DFT results

r2SCAN predicts that Zr2TaNb6Pb (No. 129) has a volume of 19.9 Å^3/atom. r2SCAN gives Ba3LaIr (P4/mmm) a volume of 47.0 Å^3/atom. r2SCAN+rVV10 predicts that Ag3O (No. 162) has a volume of 15.0 Å^3/atom. In the lab, it shows a volume of 15.16 Å³/atom (diffraction). r2SCAN predicts that K2ZnSnSe4 (I-42m) has a volume of 27.6 Å^3/atom. r2SCAN+rVV10 gives Cd2Al2Te5 (C2) a volume of 32.8 Å^3/atom. r2SCAN gives Si3P4 (No. 11) a volume of 30.0 Å^3/atom. rev-vdW-DF2 gives SrNiO3 (strontium nickelate) (No. 15) a volume of 11.6 Å^3/atom. r2SCAN gives PbNd3Sn3TaO14 (No. 152) a volume of 13.7 Å^3/atom. r2SCAN gives Yb2Al2O5 (No. 62) a volume of 11.4 Å^3/atom. r2SCAN predicts that KMgP7 (P212121) has a volume of 26.2 Å^3/atom. r2SCAN+rVV10 predicts that InAs (indium arsenide) has a volume of 28.1 Å^3/atom. As measured, InAs (F-43m) has a volume of 27.79 Å³/atom (diffraction). r2SCAN predicts that Bi2Co3O9 (No. 197) has a volume of 11.6 Å^3/atom. r2SCAN+rVV10 gives Sr4Sb2Se (No. 122) a volume of 33.5 Å^3/atom. r2SCAN gives Ra6TmAc(BO3)6 (No. 148) a volume of 15.8 Å^3/atom. r2SCAN+rVV10 predicts that NaLiIn2Se2S2 (No. 164) has a volume of 21.2 Å^3/atom. HSE06+D3 gives Ca2TeI2 (No. 71) a volume of 36.4 Å^3/atom. HSE06 gives Li2NiSi2 (No. 141) a volume of 16.2 Å^3/atom. r2SCAN predicts that corundum-type iridium(III) oxide has a volume of 11.0 Å^3/atom. r2SCAN gives Ra2ThAu6 (No. 191) a volume of 27.9 Å^3/atom. r2SCANh gives CaTiO3 (calcium titanate) (No. 167) a volume of 11.1 Å^3/atom. In the lab, CaTiO3 (Pnma) shows a volume of 11.17 Å³/atom (298 K, diffraction). r2SCAN+D4 gives CuScGaF7 (No. 2) a volume of 13.6 Å^3/atom. r2SCAN+D4 gives molybdenite (molybdenum disulfide) (No. 194) a volume of 18.3 Å^3/atom. In the lab, MoS2 (P63/mmc) shows a volume of 17.86 Å³/atom (diffraction). r2SCAN predicts that TiV2O7 (No. 205) has a volume of 15.7 Å^3/atom. r2SCAN predicts that Ni2Be3Si (No. 156) has a volume of 9.2 Å^3/atom. r2SCAN+U gives CrMoSiO6 (No. 102) a volume of 9.6 Å^3/atom. HSE06 gives IrZnAl (No. 107) a volume of 13.7 Å^3/atom. r2SCAN+rVV10 predicts that ZnAlAsSe (No. 31) has a volume of 22.6 Å^3/atom. r2SCAN predicts that TaWN (No. 129) has a volume of 12.4 Å^3/atom. r2SCAN predicts that CaTi2NbIn2 (No. 123) has a volume of 21.3 Å^3/atom. r2SCAN+rVV10 predicts that NiBi2 (No. 225) has a volume of 23.8 Å^3/atom. r2SCAN predicts that Na2Li2NbO4 (No. 139) has a volume of 10.3 Å^3/atom. r2SCAN+U gives LiNiO2 (lithium nickel oxide) (No. 12) a volume of 8.4 Å^3/atom.